DFT results

| formula | space group | system | functional | remark | result | lab value |
|---|---|---|---|---|---|---|
| rhombohedral Zn₂SbBr | R-3m, #166 | - | r2SCAN meta-GGA | - | mass per unit volume 5.855 g/cm^3; mean distance to the closest neighbouring atom 2.799 Å; lattice parameter along the a axis 4.062 Å; c-axis lattice parameter 19.79 Å; average distance from the Sb site to its 6 nearest neighbors 2.723 Å | - |
| orthorhombic BeCd₂ZnSe₄ | Pmm2, #25 | - | PET-OMat-S (machine-learned potential) | - | volume 24.8 Å³/atom | - |
| orthorhombic IrPt₂ | Immm, #71 | +1% (001) biaxial strain | DFT (PBE) | doubtful: the average over energy may be far from the value at the Fermi level itself, and can even change the other way | N(E) within ~0.2 eV of E_F 1.734 states/eV per atom | - |
| rhombohedral MgHgSeTe | R3m, #160 | -3% uniaxial deformation along [1-100] | MACE-MPA-0 (machine-learned potential) | - | strain energy E_s 3.678 meV per atom; uniaxial normal stress (compression negative) -1.168 GPa | - |
| tetragonal HfO₂ (hafnium dioxide) | P4₂/nmc, #137 | -1% (001) biaxial strain | DFT (PBEsol) | - | static dielectric constant κ 45.1 | unstrained HfO2 (phase not stated): static permittivity 24 |
| cubic GeHf₅N₈ | F-43m, #216 | - | PET-OMAD-S (machine-learned potential) | - | bulk modulus B_0 219 GPa | - |
| tetragonal La₃Ge₂N₃O₄ | I-4m2, #119 | - | DFT (PBEsol) | - | calculated minimum direct energy gap 1.199 eV | - |
| cubic RuTe₂ (ruthenium ditelluride) | Pa-3, #205 | +2% (001) biaxial strain | DFT (PBE) | - | volume 23.3 Å³/atom | unstrained RuTe2 (Pa-3): volume 21.75 Å³/atom (diffraction) |
| monoclinic Ta₂TiNbV₂C₄ | Pm, #6 | - | DFT (PBE) | - | volume 11.9 Å³/atom | - |
| vysotskite (palladium(II) sulfide) | - | - | DFT (PBE) | - | volume 17.6 Å³/atom | volume 17.08 Å³/atom (diffraction) |
| LiCu2 | P6/mmm | - | PET-OMat-S (machine-learned potential) | - | formation enthalpy 0.01 eV/atom | - |
| Zr2Sn3Se10 | C2/m | +3% biaxial strain in the (100) plane | r2SCAN+rVV10 | doubtful: the gap is so narrow that the bands may be crossed or inverted | calculated minimum direct energy gap 0.269 eV | - |